First-principles data

formula	symmetry	case	measured	functional	remark	result
KScSe2	P3m1, no. 156	-	-	r²SCAN	doubtful: the cell is unstable against strain in DFT	elastic constant C11 69.58 GPa; elastic constant C12 23.60 GPa; elastic constant C13 20.26 GPa; elastic constant C33 91.59 GPa; elastic constant C44 -25.02 GPa
Al7P2AsSb4	R3m	on the lattice of Ga7P2AsSb4	-	HSE	-	calculated band gap 1.04 eV
AgAlS2	Amm2	-	AgAlS2 (P3m1): volume = 18.14 Å³/atom (diffraction)	r²SCAN	-	volume 21.1 Å³/atom
C15H10O2	P-1, no. 2	-	-	optB86b-vdW	-	calculated band gap 1.66 eV
SrIrGe3	I4mm, no. 107	uniaxial [110] strain of -0.75%	-	r²SCAN	-	lattice constant a 4.469 Å; lattice constant c 10.13 Å; density 8.174 g/cm³; mean distance to the nearest neighbour 2.604 Å; shortest distance from Sr to its first shell of neighbours 3.268 Å; longest distance from Sr to its first shell of neighbours 3.547 Å
GaS	Pnnm, no. 58	-	-	HSE	doubtful	electron effective mass 0.65 m_e
PtZn7	Fm-3m, no. 225	+0.5% (110) biaxial strain	-	r²SCAN	-	longest distance from Pt to its first shell of neighbours 2.720 Å
Ta4Pd3Pt	Fmm2, no. 42	-	-	TPSS	doubtful: it includes the strain energy of another functional's geometry	formation energy -0.34 eV/atom
alpha-CO	-	at 2 GPa	CO (P213) at ambient pressure: a = 5.64 Å (X-ray diffraction); CO (solid, P213) at ambient pressure: density = 1.05 g/cm³ (corrected to 0 K)	HSE06+D3	-	lattice constant a 5.146 Å; density 1.365 g/cm³; mean distance to the nearest neighbour 1.130 Å; shortest distance from C to its first shell of neighbours 1.130 Å; longest distance from C to its first shell of neighbours 1.130 Å; change in volume -22.78 %
Sr2NH	Fd-3m, no. 227	-	-	r²SCAN	-	volume 19.7 Å³/atom
Ag2HgGeSe4	Pmn2_1, no. 31	+1% (001) biaxial strain	-	GGA-PBEsol	-	energy relative to the unstrained cell 1.191 meV/atom; mean in-plane stress, positive in tension 0.782 GPa
AlFeO3	R-3c	-	AlFeO3 (orthorhombic, Pna21): saturation moment per atom = 0.08 μB (powder, approximate, spontaneous magnetization per Fe)	HSE	-	magnetic moment 1.00 μB/atom